Computed values

formula; space group; system; functional; remark; result; lab value
CdF₂; #164; -; SevenNet-l3i5+D3(BJ) (machine-learned potential); -; volume per atom 13.6 A^3/atom; CdF2 (Fm-3m): volume 13.03 Å³/atom (diffraction)
ordered Ge₀.₁₂₅Si₀.₈₇₅; #215; uniaxially strained by -2% along [111]; MACE-MPA-0 (machine-learned potential); -; "E(ε) − E(0) 4.125 meV atom⁻¹; σ (uniaxial, tension positive) -3.166 GPa"; -
Ga-I; -; (100) in-plane biaxial strain of -1%; PBEsol; doubtful: the k-mesh, or the interpolation on it, may be too coarse; "E(ε) − E(0) 1.284 meV atom⁻¹; average in-plane stress (tensile positive) -1.222 GPa"; -
K2NiF4-type La₂CoO₄; -; magnetic ordering: ferromagnetic; PBE; -; volume per atom 13.4 A^3/atom; La2CoO4 (Cmce): volume 13.50 Å³/atom (diffraction)
rock-salt YN; Fm-3m; -; PBEsol; -; "D_calc 5.973 g/cm3; mean nearest-neighbour (NN) spacing 2.428 Å; cell length a 4.855 Å; avg. NN distance at the N site (6 neighbors) 2.428 Å"; density 5.89 g/cm³ (X-ray density), a = 4.894 Å (B1)
Heusler FeCo2In; Fm-3m; at 9 GPa; r²SCAN; -; "mean carrier speed at the Fermi energy 5.076 10⁵ m/s; largest single-site spin moment (m_max) 2.959 μ_B"; -
fluorite-type CoSi2; Fm-3m; -4.5% biaxial strain in the (001) plane; WC; -; calculated band gap 0.00 eV; -
cubic SrTiO3; Pm-3m; -; r2SCAN0; -; calculated smallest direct gap 4.715 eV; smallest direct gap 3.74 eV (photoelectrolysis quantum efficiency)
rock-salt HfC; Fm-3m; -; optB88-vdW; -; K0 243 GPa; bulk modulus 241 GPa (298 K)
CoPtSn₄; #123; -; MACE-MPA-0 (machine-learned potential); without LO-TO splitting; highest optical phonon frequency at Γ 185 cm⁻¹; -
CoAuSi₄; #166; -; PBE; -; volume per atom 15.3 A^3/atom; -
AuInSn; Cm; -; PBEsol; -; enthalpy of formation -0.21 eV/atom; -
MgZnGa₄O₈; #216; -; SevenNet-l3i5 (machine-learned potential); -; enthalpy of formation -1.95 eV/atom; -
Tl₂TeCl₆; #225; uniaxially strained by -1% along [001]; PBEsol; -; CBM effective mass 0.43 m_e; -
CoPt; Pm-3m; on the lattice of CoTi; PBE; -; "electronic density of states near the Fermi level (within about 0.2 eV) 1.607 states/eV per atom; mean carrier speed at the Fermi energy 2.462 10⁵ m/s; degree of spin polarisation around EF -84.53 %; largest single-site spin moment (m_max) 1.920 μ_B"; CoPt (P4/mmm): ordered moment 1.7 μB (for Co, on a powder)
ordered W₀.₅Mo₀.₅; #65; -; LDA; doubtful: it includes the strain energy of another functional's geometry; energy per atom referenced to the Imma structure 3.88 meV atom⁻¹; -
BiSbTe₃; #26; -; PBE+D3(BJ); -; "cell length a 4.275 Å; b lattice parameter 12.13 Å; lattice parameter c 12.52 Å; D_calc 7.298 g/cm3; mean nearest-neighbour (NN) spacing 2.960 Å; shortest Sb–neighbor distance in the first coordination shell 2.863 Å"; -
ε-MoO₃; -; -; GW (G₀W₀@PBEsol); -; calculated band gap 3.20 eV; MoO3 (Pnma): optical gap 3.1 eV (commercial sample, approximate, optical absorption edge)
LiAlCo₄Se₈; #216; -; r²SCAN; -; K0 82 GPa; -
cubic perovskite BaTiO₃; -; uniaxially strained by +1% along [111]; PET-MAD-S 1.6 (machine-learned potential); -; "E(ε) − E(0) 1.169 meV atom⁻¹; σ (uniaxial, tension positive) 2.943 GPa"; -
Rh; -; at 10 GPa; r²SCAN; -; "electronic density of states near the Fermi level (within about 0.2 eV) 1.194 states/eV per atom; mean carrier speed at the Fermi energy 6.601 10⁵ m/s; m.p. 2347 K"; Rh (fcc, Fm-3m) at ambient pressure: melting point 2239 K
EuGe2-type CaSi₂; #164; -; PBE; -; enthalpy of formation -0.36 eV/atom; CaSi2 (R-3m): formation enthalpy -0.5217 eV/atom
WSeTe; -; atomically thin sheet, uniaxial Δa/a0 = +0.5%, with a the shortest lattice vector; HSE06@PBE; -; valence band maximum below the vacuum level 4.94 eV; -
BAl2P2As; Imm2; -; PET-OMAD-S (machine-learned potential); -; K0 94 GPa; -
rock-salt YTe; -; -; PBEsol; -; C44 8.20 GPa; -
CoPd; Pm-3m; -; PBE; -; volume per atom 13.5 A^3/atom; -
RhPt; #123; (110) in-plane biaxial strain of +1.6%; PBEsol+SOC; -; electronic density of states near the Fermi level (within about 0.2 eV) 1.622 states/eV per atom; -
ordered Mg₀.₅Zn₀.₅Te; #156; (0001) in-plane biaxial strain of +1.6%; PBEsol; -; "E(ε) − E(0) 3.532 meV atom⁻¹; average in-plane stress (tensile positive) 1.166 GPa"; -
Pt₃NiGe₂Si₂; #6; -; PET-OMat-S (machine-learned potential); -; "arithmetic mean of the Voigt and Reuss shear moduli 54.71 GPa; E_VRH 146.8 GPa"; -
Cs2Te; P63/mmc; -; PET-OMAD-S+D3(BJ) (machine-learned potential); -; volume per atom 42.0 A^3/atom; -
KMoS₂; #2; uniaxially strained by +1% along [100]; PBEsol; -; volume per atom 19.1 A^3/atom; -
Mo2ReS6; P3m1; at 2 GPa; PBE+D3(BJ); -; "electronic density of states near the Fermi level (within about 0.2 eV) 0.406 states/eV per atom; degree of spin polarisation around EF 9.03 %"; -